Simulation summary

| crystal | symmetry | system | lab value | method | remark | result |
|---|---|---|---|---|---|---|
| Ba2CoAgC | P4/mmm | - | - | r2SCAN meta-GGA | - | V/N 25.0 Å³/atom |
| Rb2VCl3F | Immm, no. 71 | - | - | HSE06 hybrid DFT | not the ground state | largest local spin magnetic moment μ_spin 2.437 Bohr magnetons |
| NiSi2 | Fm-3m | +3.6% biaxial strain in the (111) plane, other dimensions held | unstrained NiSi2 (Fm-3m): plasma energy = 4.6 eV | DFT (PBEsol) | - | mean density of states in a window of roughly ±0.2 eV centred on E_F 0.323 states/eV per atom; average v_F 6.690 10⁵ m/s; polarization-averaged intraband plasma energy 5.741 eV; unscreened plasma energy in the basal plane 5.875 eV; free-carrier plasma energy in the c direction 5.463 eV; product of resistivity and electron mean free path, averaged over directions 12.04 10⁻¹⁶ Ω m² |
| Li3Ru | P63/mmc, no. 194 | lattice parameters set to Mg3Ru values | - | PBEsol+SOC | - | calculated band gap 0.00 eV |